First-principles data

| crystal | space group | system | theory | remark | result | observed |
|---|---|---|---|---|---|---|
| ilmenite-type MgGeO3 | R-3 | - | PET-OMAD-S (machine-learned potential) | - | G$_H$ 94.89 GPa; modulus of elasticity (Hill average) 240.8 GPa; stiffness matrix element C11 347.8 GPa; stiffness matrix element C12 134.4 GPa; stiffness matrix element C13 87.16 GPa; stiffness matrix element C33 272.6 GPa | - |
| TiZr2N3 | I4/mmm | - | PET-OMAD-S (machine-learned potential) | - | G$_H$ 138.0 GPa; modulus of elasticity (Hill average) 346.9 GPa; stiffness matrix element C11 414.1 GPa; stiffness matrix element C12 205.4 GPa; stiffness matrix element C13 107.4 GPa; stiffness matrix element C33 474.8 GPa | - |
| In$_2$BPSb$_2$ | I$\bar{4}$m2, tetragonal | - | PET-OMAD-S (machine-learned potential) | - | G$_H$ 26.94 GPa; modulus of elasticity (Hill average) 70.63 GPa; stiffness matrix element C11 95.00 GPa; stiffness matrix element C12 36.98 GPa; stiffness matrix element C13 49.87 GPa; stiffness matrix element C33 98.98 GPa | - |
| Al$_2$PSb | P3m1, trigonal | - | DFT (PBEsol) | - | G$_H$ 33.94 GPa; modulus of elasticity (Hill average) 86.80 GPa; stiffness matrix element C11 114.6 GPa; stiffness matrix element C12 44.15 GPa; stiffness matrix element C13 33.77 GPa | - |
| AlBAs$_2$ | P$\bar{4}$m2, tetragonal | - | DFT (PBEsol) | - | G$_H$ 61.54 GPa; modulus of elasticity (Hill average) 152.1 GPa; ω$_{max}$(Γ) of the simulation cell 603.8 1/cm; ν$_{VRH}$ 0.235; polycrystalline P-wave velocity 6.417 km/s; speed of sound (shear waves, polycrystal) 3.775 km/s | - |
| TiTaCo$_6$ | P$\bar{6}$m2, hexagonal | - | EAM (force field) | - | G$_H$ 62.67 GPa; modulus of elasticity (Hill average) 169.0 GPa; stiffness matrix element C11 276.9 GPa; stiffness matrix element C12 159.2 GPa; stiffness matrix element C13 125.5 GPa; stiffness matrix element C33 296.6 GPa | - |
| CdZn3O4 | P-43m | - | SevenNet-l3i5 (machine-learned potential) | - | G$_H$ 30.51 GPa; modulus of elasticity (Hill average) 84.46 GPa; stiffness matrix element C11 141.5 GPa; stiffness matrix element C12 111.7 GPa; stiffness matrix element C44 49.06 GPa; ν$_{VRH}$ 0.384 | - |
| TiSi$_2$C$_3$ | I$\bar{4}$m2, tetragonal | - | PET-OMAD-S (machine-learned potential) | - | G$_H$ 76.34 GPa; modulus of elasticity (Hill average) 202.3 GPa; stiffness matrix element C11 388.3 GPa; stiffness matrix element C12 51.18 GPa; stiffness matrix element C13 134.6 GPa; stiffness matrix element C33 317.2 GPa | - |
| RbO3I | R3m | - | MACE-MPA-0 (machine-learned potential) | - | G$_H$ 12.31 GPa; modulus of elasticity (Hill average) 30.16 GPa; stiffness matrix element C11 44.57 GPa; stiffness matrix element C12 12.85 GPa; stiffness matrix element C13 9.86 GPa; stiffness matrix element C33 21.32 GPa | - |
| SiGe | R-3m | - | DFT (PBEsol) | - | G$_H$ 56.15 GPa; modulus of elasticity (Hill average) 136.9 GPa; stiffness matrix element C11 163.9 GPa; stiffness matrix element C12 44.97 GPa; stiffness matrix element C13 35.55 GPa | - |
| CdMgSSe | P3m1, trigonal | - | DFT (PBEsol) | - | G$_H$ 15.70 GPa; modulus of elasticity (Hill average) 42.96 GPa; stiffness matrix element C11 76.91 GPa; stiffness matrix element C12 46.31 GPa; stiffness matrix element C13 39.79 GPa | - |
| sphalerite (zinc(II) sulfide) | - | - | PET-OMAD-S (machine-learned potential) | - | G$_H$ 33.28 GPa; modulus of elasticity (Hill average) 87.09 GPa; stiffness matrix element C11 102.4 GPa; stiffness matrix element C12 62.41 GPa; stiffness matrix element C44 46.84 GPa; ν$_{VRH}$ 0.308 | shear modulus 30.9 GPa (isotropic average of measured elastic constants), Young's modulus 74.5 GPa (Cleartran), C11 107.9 GPa (cubic, single crystal, 298 K), C12 67 GPa (cubic), C44 46.13 GPa (cubic, single crystal, 298 K, constant E), Poisson's ratio 0.29 (sphalerite, CVD material) |
| TaMoCAs | P3m1 | - | SevenNet-l3i5 (machine-learned potential) | - | G$_H$ 76.25 GPa; modulus of elasticity (Hill average) 202.4 GPa; stiffness matrix element C11 289.1 GPa; stiffness matrix element C12 149.6 GPa; stiffness matrix element C13 137.0 GPa; stiffness matrix element C33 334.7 GPa | - |
| tetragonal PbTiO3 | P4mm | at 20 GPa | DFT (PBEsol) | doubtful | G$_H$ 97.31 GPa; modulus of elasticity (Hill average) 259.6 GPa; stiffness matrix element C44 71.95 GPa; ν$_{VRH}$ 0.334; polycrystalline P-wave velocity 6.551 km/s | PbTiO3 (P4mm) at ambient pressure: Young's modulus 81 GPa (298 K); PbTiO3 (tetragonal perovskite, P4mm) at ambient pressure: Poisson's ratio 0.2; PbTiO3 (tetragonal, P4mm) at ambient pressure: C44 69 GPa |
| wurtzite BeO | P63mc | at 10 GPa | DFT (PBEsol) | - | G$_H$ 161.5 GPa; modulus of elasticity (Hill average) 400.2 GPa; stiffness matrix element C11 485.4 GPa; stiffness matrix element C12 162.0 GPa; stiffness matrix element C13 118.9 GPa | BeO (P63mc): C13 88.5 GPa (at room temperature, on a single crystal); BeO (P63mc) at ambient pressure: C11 460.6 GPa (single crystal, 300 K); BeO (bromellite, P63mc) at ambient pressure: shear modulus 162 GPa (isotropic average); BeO (hexagonal, P63mc) at ambient pressure: Young's modulus 386 GPa (293 K); BeO (wurtzite, P63mc) at ambient pressure: C12 126.5 GPa (single crystal, 298 K, adiabatic) |
| antifluorite rubidium selenide | Fm$\bar{3}$m, cubic | - | DFT (PBEsol) | - | G$_H$ 7.03 GPa; modulus of elasticity (Hill average) 18.31 GPa; stiffness matrix element C11 26.74 GPa; stiffness matrix element C12 9.80 GPa; stiffness matrix element C44 6.21 GPa | - |
| osmium diselenide | Pa$\bar{3}$, cubic | - | PET-OMAD-S (machine-learned potential) | - | G$_H$ 98.45 GPa; modulus of elasticity (Hill average) 244.9 GPa; stiffness matrix element C11 325.1 GPa; stiffness matrix element C12 76.72 GPa; stiffness matrix element C44 84.24 GPa; ν$_{VRH}$ 0.244 | - |
| AlB2-type scandium diboride | P6/mmm, hexagonal | - | PET-OMAD-S (machine-learned potential) | - | G$_H$ 181.2 GPa; modulus of elasticity (Hill average) 405.8 GPa; stiffness matrix element C11 472.1 GPa; stiffness matrix element C12 53.68 GPa; stiffness matrix element C13 60.23 GPa; stiffness matrix element C33 328.7 GPa | Young's modulus 480 GPa (experiment quoted from Levchenko et al.) |
| Sr$_2$CaNSb | P4/mmm, tetragonal | - | DFT (PBEsol) | - | G$_H$ 43.71 GPa; modulus of elasticity (Hill average) 103.1 GPa; ω$_{max}$(Γ) of the simulation cell 276.9 1/cm; ν$_{VRH}$ 0.179; polycrystalline P-wave velocity 4.954 km/s; speed of sound (shear waves, polycrystal) 3.098 km/s | - |
| NaZnAs | P4/nmm | - | DFT (PBEsol) | - | G$_H$ 23.19 GPa; modulus of elasticity (Hill average) 58.89 GPa; stiffness matrix element C11 101.5 GPa; stiffness matrix element C12 15.23 GPa; stiffness matrix element C13 21.36 GPa; stiffness matrix element C33 69.03 GPa | - |
| SnPbTe$_2$ | P4/mmm, tetragonal | - | DFT (PBEsol) | - | G$_H$ 29.07 GPa; modulus of elasticity (Hill average) 72.23 GPa; ω$_{max}$(Γ) of the simulation cell 91.57 1/cm; energy of mixing ΔE$_{mix}$ (reference states: PbTe and SnTe, both in space group Fm$\bar{3}$m) 6.880 meV atom⁻¹; ν$_{VRH}$ 0.242; polycrystalline P-wave velocity 3.379 km/s | - |
| antifluorite magnesium germanide | Fm$\bar{3}$m, cubic | - | PET-OMAD-S (machine-learned potential) | - | G$_H$ 35.30 GPa; modulus of elasticity (Hill average) 85.24 GPa; stiffness matrix element C11 95.55 GPa; stiffness matrix element C12 25.04 GPa; stiffness matrix element C44 35.34 GPa; ν$_{VRH}$ 0.207 | shear modulus 46.9 GPa (single crystal, isotropic average of measured single-crystal elastic constants), C11 118 GPa (single crystal, 298 K, adiabatic), C12 23 GPa (single crystal, 298 K, adiabatic), C44 47 GPa (single crystal, 298 K, adiabatic) |
| SiSn | P3m1, trigonal | - | DFT (PBEsol) | - | G$_H$ 38.14 GPa; modulus of elasticity (Hill average) 94.84 GPa; stiffness matrix element C11 119.4 GPa; stiffness matrix element C12 36.98 GPa; stiffness matrix element C13 29.05 GPa | - |
| AlBP$_2$ | P3m1, trigonal | -1% biaxial strain in the (11-20) plane | DFT (PBEsol) | - | G$_H$ 72.24 GPa; modulus of elasticity (Hill average) 179.3 GPa; strain energy 2.777 meV atom⁻¹; mean biaxial stress (tension positive) -2.833 GPa; ν$_{VRH}$ 0.241 | - |